Simulation summary

| compound | space group | system | method | bulk modulus [GPa] | measured |
|---|---|---|---|---|---|
| LiCaLuF6 | P3, #143 | - | GGA-PBEsol | 89 | - |
| NbIr2Co | P4/mmm, #123 | - | r²SCAN | 308 | - |
| SiGe | Pnnm | on the lattice of SiSn | SevenNet-0 (machine-learned potential) | 22 | - |
| NiSi | C2/m | - | GGA-PBEsol | 194 | NiSi (Pnma): bulk modulus 165 GPa (powder, 300 K, synchrotron X-ray diffraction in a diamond anvil cell) |
| CSi7 | P-4m2, #115 | - | GGA-PBEsol | 108 | - |
| LuInO3 | R3c | - | GGA-PBEsol | 160 | - |
| TiO2 | Fd-3m, #227 | - | LDA | 101 | TiO2 (tetragonal): bulk modulus 215 GPa (single crystal, adiabatic, ultrasonic) |
| TaB | Fm-3m, #225 | - | r²SCAN | 264 | TaB (Cmcm): bulk modulus 302 GPa (compression measurement) |
| Sr5PbSe6 | P-31m, #162 | - | GAM | 37 | - |
| CeSc2In3 | P4/mmm, #123 | - | GGA-PBEsol | 68 | - |
| NaSbO2 | C2/c | - | MACE-MPA-0 (machine-learned potential) | 37 | - |
| YCu2O4 | I41/a | - | SevenNet-0 (machine-learned potential) | 151 | - |
| Pu5Si3 | I4/mcm | - | GGA-PBEsol | 69 | - |
| Cr5Fe | Cmmm, #65 | - | PET-OMat-S (machine-learned potential) | 185 | - |
| CaGa2Bi2 | P6_3/mmc, #194 | - | r²SCAN | 42 | - |
| ZrCo2Al | Pm-3m | - | GGA-PBEsol | 157 | - |